Li (Fm-3m): calculated and measured properties

Volume
- calculated, CHGNet 0.3.0 (machine-learned potential): 20.62 Å³/atom
- calculated, SCAN: 20.75 Å³/atom
- calculated, DFT (LDA): 18.87 Å³/atom
- calculated, MACE-MPA-0 (machine-learned potential): 20 Å³/atom
- calculated, MEAM (force field): 21.25 Å³/atom
- calculated, r²SCAN-L: 19.16 Å³/atom
- calculated, r²SCAN+rVV10: 20.4 Å³/atom
- calculated, DFT-r2SCAN: 20.99 Å³/atom
- calculated, DFT-HSE06: 20.46 Å³/atom
- calculated, optB86b-vdW: 20.58 Å³/atom
- calculated, r²SCAN+D3(BJ): 20.13 Å³/atom
- calculated, DFT-PBEsol: 20.16 Å³/atom
- calculated, DFT-PBE: 20.23 Å³/atom
- calculated, LAK: 20.94 Å³/atom
- lab: 21.35 Å³/atom (diffraction)

Density
- calculated, DFT-r2SCAN: 0.55 g/cm³
- calculated, DFT-PBEsol: 0.572 g/cm³
- calculated, DFT-PBE: 0.57 g/cm³
- lab: 0.5445 g/cm³ (ccp, 78 K)

Lattice constant a
- calculated, DFT-PBE: 4.326 Å
- calculated, DFT-PBEsol: 4.32 Å
- calculated, DFT-r2SCAN: 4.381 Å
- lab: 4.379 Å (β, fcc, low-temperature form)
- lab: 4.4 Å (fcc)